DFT results

Formula & Symmetry & Case & Theory & Remark & Result & experiment \\
\hline
WZ gallium arsenide & - & - & PBE+D3(BJ) & - & lowest optical phonon at the zone centre (negative if imaginary) 52.00 cm⁻¹ & - \\
Si3CGe2 & P3m1 & +3% biaxial strain in the (0001) plane & MACE-MPA-0 (machine-learned potential) & - & volume 19 Å³/atom & - \\
anhydrite (calcium sulfate) & No. 63 & - & PBE & - & volume 13 Å³/atom & volume 12.73 Å³/atom (diffraction) \\
PtPdSi2 & Pmc21 & - & PET-OMat-S (machine-learned potential) & - & volume 15 Å³/atom & - \\
Al2PAs & R3m & - & HSE06@PBE & - & computed band gap 2.0 eV & - \\
Mg₂ZnO₃ & No. 164 & +2% uniaxial strain along [0001] & PBE & - & computed smallest direct gap 2.835 eV & - \\
ordered ScIn₀.₅Ga₀.₅Se₃ & No. 146 & +2% biaxial strain in the (0001) plane & SevenNet-0 (machine-learned potential) & - & volume 25 Å³/atom & - \\
ordered In₁.₅Ga₀.₅O₃ & No. 146 & +1% biaxial strain in the (0001) plane & r2SCAN & - & energy relative to the unstrained cell 2.560 meV/atom; mean in-plane stress, positive in tension 3.608 GPa & - \\
ScBi₂FeO₆ & No. 146 & - & r2SCAN & not the ground state; doubtful: it includes the strain energy of another functional's geometry & energy of formation -2.0 eV/atom & - \\
hexagonal diamond silicon & No. 194 & - & GFN1-xTB (tight binding) & - & elastic constant C44 34.58 GPa; Poisson's ratio (Hill average) 0.273; Vickers hardness (empirical estimate) 6.708 GPa; longitudinal speed of sound in a polycrystal 8.192 km/s; transverse speed of sound in a polycrystal 4.580 km/s; elastic Debye temperature 541.6 K & Si (Fd-3m): microindentation hardness 1150 kgf/mm², longitudinal speed of sound 8.43 km/s (approximate), transverse speed of sound 5.84 km/s (approximate, anisotropic); Si (diamond, Fd-3m): Debye temperature 625 K (mean value); Si (phase not stated): Poisson's ratio 0.22 (isotropic average) \\
HfCo6Ge3Si3 & P-6m2 & - & MACE-MPA-0 (machine-learned potential) & - & energy of formation -0.4 eV/atom & - \\
galena (PbS) & Fm-3m & - & LDA & - & shear modulus (Hill average) 35.58 GPa; Young's modulus (Hill average) 90.74 GPa; elastic constant C11 168.3 GPa; elastic constant C12 16.77 GPa; elastic constant C44 20.28 GPa; Poisson's ratio (Hill average) 0.275 & shear modulus 31.9 GPa (galena, single crystal, 298 K), Young's modulus 70.2 GPa (300 K, from measured sound speeds, ultrasonic pulse-echo), C11 127 GPa (rock salt, 300 K), C12 29.8 GPa (300 K), C44 23 GPa (300 K), Poisson's ratio 0.267 (treated as isotropic solid) \\
CsBiNb₂O₇ & No. 123 & - & MACE-MPA-0 (machine-learned potential) & - & energy of formation -2.3 eV/atom & - \\
tungsten phosphide & No. 187 & +1.5% biaxial strain in the (0001) plane & PBE & - & lowest optical phonon at the zone centre (negative if imaginary) 375.4 cm⁻¹ & - \\
In₅GaSbAs₅ & No. 156 & - & optB88-vdW & - & volume 30 Å³/atom & - \\
Sb₂Se₂Te & - & sheet, -0.8% biaxial strain in its plane & PBE+D3(BJ) & - & computed smallest direct gap 1.040 eV & - \\
TaWS₄ & No. 187 & +2% biaxial strain in the (0001) plane & PBE+D3(BJ) & - & density of states within about 0.2 eV of the Fermi level 0.398 states/eV per atom; energy relative to the unstrained cell 11.92 meV/atom; mean in-plane stress, positive in tension 5.277 GPa & - \\
HfZr2S6 & P-3m1 & +2.25% shear strain between [1-100] and [11-20] & r2SCAN & - & computed band gap 1.1 eV & - \\
TaNbVN₃ & No. 156 & - & MS2 & - & computed band gap 0.0 eV & - \\
CaF2-type platinum dialuminide & - & - & PBEsol & without LO-TO splitting & top optical phonon 299 cm-1 & - \\
YFeSi & No. 129 & - & PBEsol & - & density of states within about 0.2 eV of the Fermi level 0.915 states/eV per atom & - \\
PbSrHfSnO₆ & No. 47 & at 6 GPa & PBE & without LO-TO splitting & top optical phonon 823 cm-1 & - \\
ordered W₀.₅Mo₀.₅Se₀.₂₅Te₁.₇₅ & No. 6 & -2% biaxial strain in the (001) plane & PBE+D3(BJ) & - & computed band gap 0.0 eV & - \\
ordered Hf₀.₇₅Zr₀.₂₅O₂ & No. 111 & +2% biaxial strain in the (001) plane, other dimensions held & HSE06@PBE & - & computed band gap 6.1 eV & - \\